Within GGA-PBEsol, orthorhombic Al5P3As2 in Imm2 (remark: without LO-TO splitting) is found to have a highest zone-center phonon of 437 cm⁻¹.

Within PET-OMat-S+D3(BJ) (machine-learned potential), monoclinic NS in P21/c (under 3 GPa) (remark: without LO-TO splitting) is found to have a highest zone-center phonon of 965 cm⁻¹.

Within r²SCAN+D4, orthorhombic K2Se in Pnma (remark: without LO-TO splitting) is found to have a highest zone-center phonon of 161 cm⁻¹.

tetragonal Ru2CaGeP in I4mm was studied in HSE06 (remark: without LO-TO splitting), where its highest zone-center phonon equals 378 cm⁻¹.

tetragonal Ni2HfB2 in I4/mmm was studied in GGA-PBEsol (remark: without LO-TO splitting), where its highest zone-center phonon equals 718 cm⁻¹.

Within r²SCAN+D3(BJ), monoclinic SnSr2I6 in C2/m (+3% (001) biaxial strain, out-of-plane dimension fixed) (remark: without LO-TO splitting) is found to have a highest zone-center phonon of 139 cm⁻¹.

ZrNiCuAl in F-43m was studied in EAM (force field) (remark: without LO-TO splitting), where its highest zone-center phonon equals 240 cm⁻¹.

Within PET-OMat-S (machine-learned potential), tetragonal CuNi2Si in I4/mmm (remark: without LO-TO splitting) is found to have a highest zone-center phonon of 304 cm⁻¹.

tetragonal Mo5W3 in P4mm was studied in EAM (force field) (remark: without LO-TO splitting), where its highest zone-center phonon equals 240 cm⁻¹.

Within optB88-vdW, tetragonal MoTiN in P4/nmm (remark: without LO-TO splitting) is found to have a highest zone-center phonon of 613 cm⁻¹.

Within PET-MAD-S 1.6+D3(BJ) (machine-learned potential), InAl4Sb4P in Cm (remark: without LO-TO splitting) is found to have a highest zone-center phonon of 391 cm⁻¹.

monoclinic SnKH in P21/m was studied in HSE06 (remark: without LO-TO splitting), where its highest zone-center phonon equals 1517 cm⁻¹.

MoWSi4 in Cmmm (on the lattice of MoWGe4) was studied in GGA-PBEsol (remark: without LO-TO splitting), where its highest zone-center phonon equals 363 cm⁻¹.

rhombohedral Al3In2As3P2 in R3m ((0001)-plane biaxial strain: -1%) was studied in r²SCAN (remark: without LO-TO splitting), where its highest zone-center phonon equals 453 cm⁻¹.

ZrO2 in P42/nmc (+1% uniaxial strain along [001]) was studied in r²SCAN (remark: without LO-TO splitting), where its highest zone-center phonon equals 644 cm⁻¹. Experimentally, unstrained ZrO2 (tetragonal, P42/nmc) has a highest zone-centre phonon of 648 cm⁻¹ (powder, Raman spectroscopy).

Within GGA-PBEsol, tetragonal IrYP2 in I-4m2 (in the unit cell of YNiP2) (remark: without LO-TO splitting) is found to have a highest zone-center phonon of 507 cm⁻¹.

Within r²SCAN, orthorhombic Ga3In2P2As3 in Imm2 (+2% (001) biaxial strain, out-of-plane dimension fixed) (remark: without LO-TO splitting) is found to have a highest zone-center phonon of 332 cm⁻¹.

Within MACE-MPA-0 (machine-learned potential), trigonal ScLiSTe in P3m1 (remark: without LO-TO splitting) is found to have a highest zone-center phonon of 394 cm⁻¹.

HfCu2 in P6/mmm (+2.25% biaxial strain in the (0001) plane, other dimensions held) was studied in PET-OMat-S (machine-learned potential) (remark: without LO-TO splitting), where its highest zone-center phonon equals 204 cm⁻¹.

Within PET-MAD-S 1.6 (machine-learned potential), Mg4ZnS5 in R3m (remark: without LO-TO splitting) is found to have a highest zone-center phonon of 421 cm⁻¹.

InS in R-3m (-2% biaxial strain in the (0001) plane) was studied in r²SCAN+D3(BJ) (remark: without LO-TO splitting), where its highest zone-center phonon equals 310 cm⁻¹. In the lab, unstrained InS (Pnnm) shows a highest zone-centre phonon of 317.6 cm⁻¹ (single crystal, 300 K, Raman scattering).

Within HISS, tetragonal Al2PbMn in I4/mmm (in the unit cell of MnGaAl2) (remark: doubtful; without LO-TO splitting) is found to have a highest zone-center phonon of 318 cm⁻¹.

Within GGA-PBEsol, Sr2AlNbO6 in I4/m (-2.4% uniaxial strain along [110]) (remark: without LO-TO splitting) is found to have a highest zone-center phonon of 850 cm⁻¹.

orthorhombic PtRhW in Imm2 was studied in GGA-PBEsol (remark: without LO-TO splitting), where its highest zone-center phonon equals 216 cm⁻¹.

tetragonal Mg4GeSe5 in I4/m ((001)-plane biaxial strain: +1.5%) was studied in r²SCAN (remark: without LO-TO splitting), where its highest zone-center phonon equals 213 cm⁻¹.

Within r²SCAN, monoclinic Au5Ta in C2/m (under 12 GPa) (remark: without LO-TO splitting) is found to have a highest zone-center phonon of 179 cm⁻¹.

Within PET-OMAD-S (machine-learned potential), tetragonal InCd2AgSe4 in I-42m (remark: without LO-TO splitting) is found to have a highest zone-center phonon of 201 cm⁻¹.

Within PET-OMAD-S (machine-learned potential), CaLiScIn in F-43m (on the lattice of CaMgScIn) (remark: without LO-TO splitting) is found to have a highest zone-center phonon of 258 cm⁻¹.

trigonal Be5MgS2Te4 in P3m1 (+3% strain applied along the [0001] axis) was studied in GGA-PBEsol (remark: without LO-TO splitting), where its highest zone-center phonon equals 579 cm⁻¹.

Zr2N2Te in P63/mmc (at 10 GPa) was studied in SevenNet-0 (machine-learned potential) (remark: without LO-TO splitting), where its highest zone-center phonon equals 502 cm⁻¹.

Within r²SCAN, orthorhombic GaLaO3 in Pnma (sheared by +1.5% between the [001] and [010] axes) (remark: without LO-TO splitting) is found to have a highest zone-center phonon of 708 cm⁻¹.

Within GGA-PBEsol, tetragonal Ga3InAs4 in P-4m2 (remark: without LO-TO splitting) is found to have a highest zone-center phonon of 262 cm⁻¹.